First-principles data

At the r2SCAN level, Ge2LaRu2 (#139) shows a heat of formation of -0.74 eV atom⁻¹. According to r2SCAN, LuSc4N5 (R-3m) has a B0 of 207 GPa. At the HSE06 level, B3 AlP shows a calculated Eg of 2.28 eV. In the lab, it shows a band gap of 2.45 eV (300 K, indirect absorption edge). At the r2SCAN level, O8SnTe3 (#206) shows a calculated min. direct gap of 3.84 eV.